CsCeCo<sub>2</sub>Cl<sub>8</sub> (R-3, #148) by HSE06 -> maximum absolute site-projected moment within Co spheres 2.57 μ_B, maximum absolute site-projected moment within Ce spheres 0.99 μ_B
InVCl<sub>4</sub> (C2/c, #15) by HSE06 -> maximum absolute site-projected moment within V spheres 1.75 μ_B
Fe5(TeO3)6Cl2 (P1) by HSE06 -> maximum absolute site-projected moment within Fe spheres 4.03 μ_B, maximum absolute site-projected moment within O spheres 0.19 μ_B
PbCu<sub>3</sub>V<sub>2</sub>O<sub>8</sub>Cl<sub>2</sub> (Ibam, #72) by HSE06 -> maximum absolute site-projected moment within Cu spheres 0.76 μ_B
nickel orthotellurate (P2<sub>1</sub>/c, #14) by HSE06 -> maximum absolute site-projected moment within Ni spheres 1.70 μ_B, maximum absolute site-projected moment within O spheres 0.10 μ_B [experiment: Ni3TeO6 (R3): ordered moment = 2.03 μB (for Ni, neutron powder diffraction)]
tetrahedral lithium iron(III) oxide by HSE06 -> maximum absolute site-projected moment within Fe spheres 3.76 μ_B [experiment: LiFeO2 (tetragonal, I41/amd): ordered moment = 4.5 μB (for Fe, 77 K)]
SrCuF<sub>6</sub> (R-3m, #166) by HSE06 -> maximum absolute site-projected moment within Cu spheres 0.59 μ_B, maximum absolute site-projected moment within F spheres 0.14 μ_B
PbCuF<sub>6</sub> (P-1, #2) by HSE06 -> maximum absolute site-projected moment within Cu spheres 0.84 μ_B
NbP<sub>2</sub>Se<sub>6</sub> (P1, #1) by HSE06 -> maximum absolute site-projected moment within Nb spheres 0.64 μ_B
titanium monoxide (Cm, #8) by HSE06 -> maximum absolute site-projected moment within Ti spheres 0.88 μ_B
C22H26Br2CuN2O4 (P-1) by HSE06 -> maximum absolute site-projected moment within Cu spheres 0.71 μ_B
NaMgUBr₆ (P3̄1c, no. 163) by HSE06 -> maximum absolute site-projected moment within U spheres 2.79 μ_B
SrMnIrO<sub>6</sub> (P312, #149) by HSE06 -> maximum absolute site-projected moment within Mn spheres 2.63 μ_B, maximum absolute site-projected moment within Ir spheres 1.19 μ_B, maximum absolute site-projected moment within O spheres 0.19 μ_B
Cs<sub>2</sub>PbCoBr<sub>6</sub> (C2/m, #12) by HSE06 -> maximum absolute site-projected moment within Co spheres 2.70 μ_B
FrNiVF<sub>6</sub> (Imma, #74) by HSE06 -> maximum absolute site-projected moment within Ni spheres 1.76 μ_B, maximum absolute site-projected moment within V spheres 1.53 μ_B
Li<sub>2</sub>Tl<sub>2</sub>IrO<sub>6</sub> (C2/m, #12) by HSE06 -> maximum absolute site-projected moment within Ir spheres 0.55 μ_B